Mg2CdZnSe4 (P-4m2) | PBEsol+U | mean electron effective mass: 0.14 m_e
zinc-blende BeSe (F-43m), +0.5% biaxial strain in the (001) plane | r2SCAN | density: 4.223 g/cm³ | mean distance to the nearest neighbour: 2.240 Å | shortest distance from Be to its first shell of neighbours: 2.240 Å | longest distance from Be to its first shell of neighbours: 2.240 Å | strain normal to the (001) plane: -0.389 %; vs experimental value: unstrained BeSe (sphalerite, F-43m): density 4.315 g/cm³
In4BiSb3 (I4mm, No. 107), under an applied pressure of 1 GPa | PBEsol | lowest optical phonon at the zone centre (negative if imaginary): 33.38 cm⁻¹
Pb3Sn3S2Se4 (P-3m1, No. 164), +2.25% uniaxial strain parallel to [1-100] | SG4 (remark: without LO-TO splitting) | highest zone-center phonon frequency: 223 cm-1
ordered CdCuAs0.75P0.25 (I4mm, No. 107) | PET-OMAD-S (machine-learned potential) | volume: 17.1 Å³/atom
La2Au3Ga (Pmm2, No. 25) | PET-OMAD-S (machine-learned potential) (remark: doubtful: it relaxed to a cell whose proportions differ from the given one's by over 8%) | shear modulus (Hill average): 24.82 GPa | Young's modulus (Hill average): 67.07 GPa | Poisson's ratio (Hill average): 0.351 | longitudinal speed of sound in a polycrystal: 3.084 km/s | transverse speed of sound in a polycrystal: 1.476 km/s | elastic Debye temperature: 174.3 K
Lu3TlC (Pm-3m, No. 221) | WC | computed band gap: 0.00 eV
gamma′-Fe4N (Pm-3m) | PBEsol+DMFT | computed band gap: 0.00 eV
MoAlN2 (P3m1, No. 156) | RPA@r2SCAN | formation energy: -0.62 eV/atom
ordered Ge0.4Sn0.6 (R3m, No. 160) | PBEsol | elastic constant C44: 24.35 GPa | Poisson's ratio (Hill average): 0.280 | Vickers hardness (empirical estimate): 3.830 GPa | longitudinal speed of sound in a polycrystal: 3.861 km/s | transverse speed of sound in a polycrystal: 2.134 km/s | elastic Debye temperature: 228.1 K
Ru2C (Pnnm, No. 58), at the lattice parameters of Co2C | r2SCAN | mean distance to the nearest neighbour: 1.876 Å | mean distance from the Ru site to its 3 nearest neighbours: 1.896 Å
HfSi2GeSe8 (Cmm2, No. 35) | LDA | density of states within about 0.4 eV of the Fermi level: 0.466 states/eV per atom
SnTiO3 (P21/m) | PBEsol | lowest optical phonon at the zone centre (negative if imaginary): 47.32 cm⁻¹ | mean electronic relative permittivity: 6.110 | long-wavelength refractive index (mean over directions): 2.472
MgSiPAs (Cc, No. 9) | rMS-RPBEl | hole mass (harmonic mean over directions): 0.328 m_e
RuCu4Al3 (P3m1, No. 156) | r2SCAN | phonon-limited resistivity at 300 K: 36.0 μΩ cm
ScRhNi2 (P4/mmm, No. 123) | r2SCAN | volume: 13.3 Å³/atom
Th3P4-type trizirconium tetranitride | r2SCAN+SOC | volume: 11.1 Å³/atom; vs experimental value: volume 10.94 Å³/atom (diffraction)
β-gallium monoselenide | PET-OMat-S+D3(BJ) (machine-learned potential) | mean lattice thermal conductivity at 300 K: 14.52 W/(m K) | lattice thermal conductivity across the c axis at 300 K: 20.83 W/(m K) | lattice thermal conductivity along the c axis at 300 K: 1.901 W/(m K) | mean lattice thermal conductivity at 300 K with a single isotope of each element: 15.18 W/(m K); vs experimental value: GaSe (P-6m2): thermal conductivity 2 W/(m K) (single crystal, along c, 300 K, read from curves of Guseinov & Rasulov 1966), thermal conductivity 16.2 W/(m K) (single crystal, in the basal plane, 300 K, read from curves of Guseinov & Rasulov 1966)
ordered In0.6Ga0.2Al0.2N (R3m, No. 160) | PBEsol | bulk modulus: 153 GPa
CaAgCl3 (P-31m, No. 162) | SevenNet-0 (machine-learned potential) (remark: doubtful: it relaxed to a cell whose proportions differ from the given one's by over 8%) | volume: 29.4 Å³/atom
Sc4CSeS2 (P2/m) | PBEsol (remark: without LO-TO splitting) | highest zone-center phonon frequency: 461 cm-1
HfRhNiCu (Pmmm, No. 47), biaxially strained by +0.8% in the (001) plane | LDA | density of states within about 0.2 eV of the Fermi level: 0.287 states/eV per atom | mean Fermi velocity: 2.960 10⁵ m/s | energy relative to the unstrained cell: 1.658 meV/atom | mean in-plane stress, positive in tension: 2.546 GPa
Co2Al2Ge (P-3m1, No. 164) | BEEF-vdW | density of states within about 0.2 eV of the Fermi level: 0.659 states/eV per atom
CaV2Ga4 (I4/mmm, No. 139) | r2SCAN | density of states within about 0.2 eV of the Fermi level: 0.586 states/eV per atom